{"formula": "CdS6Se2Zn7", "sg": "P3m1", "xc": "hybrid DFT (HSE06)", "theoretical widest gap near the Fermi level [eV]": 2.485, "theoretical gap between filled and empty levels [eV]": 2.485}
{"formula": "Mg2HgZn5S8", "sg": "P3m1", "case": "neutral S vacancy (site 8 of 8), 64-atom cell", "xc": "DD-RSH-CAM", "theoretical widest gap near the Fermi level [eV]": 2.676, "theoretical gap between filled and empty levels [eV]": 2.676}
{"formula": "monoclinic zirconium oxide", "sg": "P2_1/c", "case": "Ru substitutional on Zr, with 25% ruthenium", "xc": "hybrid DFT (HSE06)", "theoretical widest gap near the Fermi level [eV]": 1.728, "theoretical gap between filled and empty levels [eV]": 1.728, "net spin moment of the cell [μB]": 2, "largest spin moment on one atom [μB]": 1.298, "experiment": "undoped ZrO2 (P21/c): band gap 5.5 eV"}
{"formula": "Br7Na2TeTl6", "sg": "Imm2", "case": "small pair separation", "xc": "hybrid DFT (HSE06)", "theoretical widest gap near the Fermi level [eV]": 1.135, "theoretical gap between filled and empty levels [eV]": 1.135}
{"formula": "CrNaSe2", "sg": "R3m", "case": "S substitutional on Se (site 2 of 2), 1 out of 14", "xc": "DD-r2SCANH", "theoretical widest gap near the Fermi level [eV]": 1.375, "theoretical gap between filled and empty levels [eV]": 1.375, "net spin moment of the cell [μB]": 21, "largest spin moment on one atom [μB]": 3.220}
{"formula": "GeRb2Se4Zn", "sg": "I-42m", "case": "S substitutional on Se, 1 out of 16", "xc": "hybrid DFT (HSE06)", "theoretical widest gap near the Fermi level [eV]": 2.825, "theoretical gap between filled and empty levels [eV]": 2.825}
{"formula": "In2O6TiZn", "sg": "R3", "xc": "DFT (r2SCAN)", "theoretical widest gap near the Fermi level [eV]": 2.919, "theoretical gap between filled and empty levels [eV]": 2.919}
{"formula": "AlAs6B3Ga2", "sg": "Cm", "case": "neutral B self-interstitial, 48-atom supercell", "xc": "PBE0-1/3", "theoretical widest gap near the Fermi level [eV]": 1.452, "theoretical gap between filled and empty levels [eV]": 1.452, "net spin moment of the cell [μB]": 1, "largest spin moment on one atom [μB]": 0.202}
{"formula": "cubic hafnium vanadate", "sg": "Pa-3", "xc": "DFT (PBEsol)", "theoretical widest gap near the Fermi level [eV]": 2.655, "theoretical gap between filled and empty levels [eV]": 2.655}
{"formula": "chalcopyrite copper aluminium ditelluride", "case": "Ge substitutional on Te, with 6.25% germanium", "xc": "DFT (PBEsol)", "theoretical widest gap near the Fermi level [eV]": 0.884, "theoretical gap between filled and empty levels [eV]": 0.000, "experiment": "undoped CuAlTe2 (I-42d): band gap 2.06 eV"}
{"formula": "Cs3MnI5", "sg": "I4/mcm", "case": "neutral I vacancy (next to 6 Cs), 36-atom cell", "xc": "HISS", "theoretical widest gap near the Fermi level [eV]": 4.509, "net spin moment of the cell [μB]": 21, "largest spin moment on one atom [μB]": 4.683}
{"formula": "LiNbO3-type lithium metatantalate", "case": "vanadium substitutional on Ta, 1 out of 14", "xc": "BLYP", "theoretical widest gap near the Fermi level [eV]": 2.956, "theoretical gap between filled and empty levels [eV]": 2.956, "experiment": "undoped LiTaO3 (R3c): band gap 4.8 eV (powder, UV-vis diffuse reflectance)"}